First-principles data

formula; space group; system; observed; theory; remark; work function [eV]
WHfC(11-20) slab; P3m1; 4.6 Å film; -; PW91; -; 3.1
WTaC2(010) slab; C2/m; 6.2 Å film; -; DFT (PBEsol); -; 4.5
L12 GaFe3(111) slab; Pm-3m; 8.3 Å film; -; DFT (PBE); -; 4.8
AgCrSe2 (silver chromium diselenide); R3m; (11-20) slab, 3.8 Å film; -; DFT (PBEsol); -; 5.0
MoS2 (molybdenum(IV) sulfide); -; S-site P in a sheet, 1 in 24; -; DFT (PBEsol); doubtful; 6.0
Ru2B3(10-10) slab; P63/mmc; 10.0 Å film; -; DFT (PBEsol); -; 5.1
Ga2Ta3; P4/mbm; (100) surface, 6.8 Å film; -; RPBE; -; 4.2
SnCuAg(001) slab; I4/mmm; 12.6 Å film; -; DFT-LDA; -; 4.7
FeSe (ferrous selenide); P4/nmm; 2D sheet, 2 layers; FeSe (P4/nmm): work function = 5.05 eV (on the (001) face, by laser photoemission, on a cleaved crystal); DFT-LDA; doubtful; 4.2
ThB12 (thorium dodecaboride); Fm-3m; (001) slab, 7.6 Å film; -; r2SCAN+SOC; -; 5.0
HfZr3N4; Imm2; (100) surface, 4.7 Å film; -; r2SCAN meta-GGA; -; 3.7
Sn2AuPd; -; (10-10)-oriented film, about 15 Å thick, with Bi for the outermost Sn; -; DFT (PBEsol); -; 4.2
dhcp aluminum(10-10) slab; P63/mmc; 4.9 Å film; Al (Fm-3m): work function = 4.3 eV (approximate value); r2SCAN meta-GGA; -; 4.2
Nb2C; P-3m1; (10-10) surface, 8.1 Å film; -; DFT (PBEsol); -; 3.3
Pb2CGe(11-20) slab; R3m; 8.2 Å film; -; DFT (PBE); doubtful: the cells may differ in a second way, such as a distortion that only some of them made, so their differences needn't come from the stated change; 3.8
NiCoSi2(100) slab; Pmn21; 6.3 Å film; -; DFT (PBEsol); -; 4.8